Within PET-OMat-S (machine-learned potential), SrCuP (P-6m2) is found to have a C44 of 34.96 GPa, a Poisson's ratio ν$_H$ in the Hill approximation of 0.194, a polycrystalline longitudinal elastic wave velocity v$_l$ of 5.143 km/s, a transverse wave speed c$_T$ in a polycrystalline solid of 3.168 km/s and an elastic Debye temperature θ$_D$ of 377.1 K.
ScNi$_2$Zn$_{10}$ (P-1) was studied in AM05, where its average DOS within approximately ±0.4 eV of the Fermi level equals 0.439 states/eV per atom.
Within HSE06, S incorporated on the Cl sublattice (site 2 of 3) in La$_4$InCl$_5$ (P-1) (1 in every 20 substituted) is found to have a ΔE$_{sub}$ of -0.9 eV.
Pt incorporated on the Ni sublattice in PdNi$_2$Se$_2$ (C2/m) (1 in every 16 substituted) was studied in HSE06, where its average DOS within approximately ±0.4 eV of the Fermi level equals 0.489 states/eV per atom.
Within r2SCAN, RbNaZnS$_2$ (C2/c) is found to have a cell parameter a of 8.076 Å, a b of 11.72 Å and a cell parameter along the c axis of 6.423 Å.
Within r2SCAN, the (001) surface of LuMoO4Cl (P-1) (13.0 Å film) is found to have an ionisation energy of 8.3 eV.
MgNi$_3$ (P-4m2) was studied in LDA (remark: doubtful: it includes the strain energy of another functional's geometry), where its formation enthalpy equals -0.1 eV per atom.
A nanosheet of TiTe$_2$ (P6$_3$mc) (2L) was studied in rVV10, where its cleavage energy E$_{cl}$ equals 0.5 J/m^2.
Within r2SCAN, the BaNiGe$_2$(11-20) surface (R-3m) (4.1 Å thick film) is found to have a work function φ of 2.9 eV.
Within PBEsol, the Nb$_2$Fe(100) surface (I4/mcm) (6.0 Å thick film) is found to have a work function φ of 3.5 eV.
Within HSE06, SrNbNO2 (P4mm) is found to have a theoretical max. energy gap near E$_F$ of 3.243 eV and a theoretical energy gap between occupied and unoccupied states of 3.243 eV. Experimentally, SrNbNO2 (alloy, I4/mcm) has a band gap of 1.9 eV (optical absorption edge).
A neutral Rh antisite on the Mn site in Ca$_2$MnRh$_3$ (R-3m) (36-atom supercell) was studied in PBEsol, where its average DOS within approximately ±0.4 eV of the Fermi level equals 0.785 states/eV per atom, its degree of spin polarisation around E$_F$ equals 1.54 %, its total magnetic moment per cell equals 3.571 μ_B and its largest on-site spin moment equals 3.156 μ_B.
Within PET-MAD-S 1.6 (machine-learned potential), HgZn$_2$Te$_3$ (I-4m2) is found to have a G$_H$ of 20.18 GPa, a Hill-averaged Young's modulus of 52.63 GPa, a C11 of 75.09 GPa, a C12 of 21.42 GPa, a C13 of 36.50 GPa and a C33 of 63.08 GPa.
CsClF (I4/mmm) was studied in HSE06, where its formation enthalpy equals -1.9 eV per atom.
Within SevenNet-l3i5 (machine-learned potential), Cu incorporated on the Ga sublattice (site 1 of 2) in hexagonal Ga$_2$S$_3$ (1 in every 12 substituted) is found to have a ΔE$_{sub}$ of 2.0 eV.
Within PBEsol, I incorporated on the Se sublattice (site 1 of 3) in Rb$_2$Sb$_2$SSe$_3$ (P1) (1 in every 12 substituted) is found to have a total magnetic moment per cell of 1 μ_B and a largest on-site spin moment of 0.258 μ_B.